Simulation summary

Crystal, Symmetry, System, Method, Remark, Result, observed
MgAl2Se4, I-42m, "+3% biaxial strain in the (001) plane, other dimensions held", DFT-LDA, -, total (electronic + ionic) dielectric constant 8.4, -
CrGeS2, R-3m, -, HSE06 hybrid DFT, not the ground state, mean atomic volume 19.7 A^3/atom, -
MgCd2Zn3Te6, Pmm2, -, DFT (PBEsol), -, electron band mass 0.09 m0, -
Li3MoO3F3, R3, +2% biaxial strain in the (0001) plane, r2SCAN meta-GGA, -, wavenumber of the lowest-lying optical phonon at the Brillouin zone centre (negative if imaginary) 154.5 1/cm; mean electronic dielectric constant ε_∞ 2.803; polarization-averaged long-wavelength refractive index 1.674; Δn (n_e − n_o) -0.131, -
SbAsO4, I41md, on the lattice of RuAsO4, r2SCAN meta-GGA, without LO-TO splitting, top zone-centre optical mode 979 1/cm, -
CdSnPSb, I212121, -, r2SCAN meta-GGA, -, mean atomic volume 29.9 A^3/atom, -
InGaTe, P3m1, -2% uniaxial strain along [0001], PET-OMAD-S (machine-learned potential), without LO-TO splitting, top zone-centre optical mode 134 1/cm, -
Pb3ZnSn2Te6, Amm2, -, r2SCAN meta-GGA, -, wavenumber of the lowest-lying optical phonon at the Brillouin zone centre (negative if imaginary) -99.82 1/cm, -
Zn2Ge2Bi3As, C2, -, HSE06 hybrid DFT, -, wavenumber of the lowest-lying optical phonon at the Brillouin zone centre (negative if imaginary) 38.43 1/cm, -
SrFeCoP2, I-4m2, -, optB88-vdW+U, -, electronic density of states near the Fermi level (within about 0.2 eV) 0.446 states/eV per atom, -
tetragonal BaPbO3, -, -2% biaxial strain in the (100) plane, optPBE-vdW, -, mean atomic volume 16.1 A^3/atom, unstrained BaPbO3 (C2/m): volume = 15.47 Å³/atom (diffraction)
orthorhombic Sb2Se3, -, -1% biaxial strain in the (100) plane, r2SCAN+D4, -, calculated band gap 1.10 eV, "unstrained Sb2Se3 (orthorhombic, Pnma): band gap = 1.2 eV"
In3AlNSb3, Amm2, -, DFT (PBEsol), -, polycrystalline transverse sound velocity 1.698 km s⁻¹; Θ_D (elastic) 188.3 K, -
TiNbZn2, P4/mmm, -2% uniaxial strain along [100], DFT (PBEsol), -, electronic density of states near the Fermi level (within about 0.2 eV) 0.687 states/eV per atom; mean Fermi velocity ⟨v_F⟩ 3.857 10⁵ m/s; E(ε) − E(0) 2.290 meV per atom; uniaxial stress σ (positive in tension) -2.375 GPa, -
Cu2TlAlS4, I-42m, -, TASK, -, calculated smallest valence-to-conduction band gap at the same k-point 0.198 eV, -
NaAlSe2, C2, -1.2% uniaxial strain along [010], r2SCAN meta-GGA, -, calculated smallest valence-to-conduction band gap at the same k-point 3.379 eV, -